DFT results

Calculations on trigonal AlInPSb [P3m1] with MACE-MPA-0 (machine-learned potential) yield a mean atomic volume of 27.5 Å³ per atom.
With SevenNet-l3i5 (machine-learned potential), we obtain for monoclinic ZrCa2TeO6 [C2/m] a mean atomic volume of 13.9 Å³ per atom.
Calculations on tetragonal ZnPb4Se5 [I4/mmm] with GFN1-xTB (tight binding) yield a mean atomic volume of 25.5 Å³ per atom.
Experiment gives unstrained BN (F-43m) a volume of 5.91 Å³/atom (diffraction). With non-SCC DFTB (tight binding), we obtain for w-boron nitride ([0001] axis strained uniaxially by +1%) a mean atomic volume of 6.4 Å³ per atom.
Calculations on trigonal TiSiC2 [P3m1] with PBE yield a mean atomic volume of 11.8 Å³ per atom.
Measurements on unstrained LiCuVO4 (Imma) find a volume of 10.29 Å³/atom (diffraction). With MACE-MPA-0 (machine-learned potential), we obtain for LiCuVO4 [Imma] (-4.5% biaxial strain in the (010) plane) a mean atomic volume of 10.1 Å³ per atom.
With LDA, we obtain for hexagonal YSbTe4 [P-6m2] a mean atomic volume of 31.6 Å³ per atom.
As measured, SiO2 (Cc) has a volume of 14.65 Å³/atom (diffraction). Calculations on SiO2 [Cc] with PET-OMat-S (machine-learned potential) yield a mean atomic volume of 15.7 Å³ per atom.
With PBE+D3(BJ), we obtain for hexagonal LuAP [P6_3/mmc] a mean atomic volume of 11.5 Å³ per atom.
With PET-OMat-S (machine-learned potential), we obtain for Pb2SiGe3 [Cm] (+3.6% uniaxial strain along [001]) a mean atomic volume of 29.7 Å³ per atom.
Calculations on hexagonal Al2SeS [P-6m2] with PBE+D3(BJ) yield a mean atomic volume of 22.9 Å³ per atom.
Experimentally, ZrO2 (Pca21) at ambient pressure has a volume of 11.28 Å³/atom (diffraction). Calculations on polar orthorhombic zirconium dioxide (P = 7.5 GPa) with r2SCAN yield a mean atomic volume of 11.0 Å³ per atom.
Calculations on orthorhombic SiGe7 [Pmm2] with Tersoff (force field) yield a mean atomic volume of 22.3 Å³ per atom.
With PET-OMat-S (machine-learned potential), we obtain for Ta3NbSi4 [Pmmm] a mean atomic volume of 17.2 Å³ per atom.
With PET-OMat-S (machine-learned potential), we obtain for monoclinic TiZr5N6 [C2/m] ([001] axis strained uniaxially by +3%) a mean atomic volume of 11.9 Å³ per atom.
With LDA, we obtain for monoclinic Ni3PdSiGe3 [Pm] ([100] axis strained uniaxially by +2.4%) a mean atomic volume of 13.3 Å³ per atom.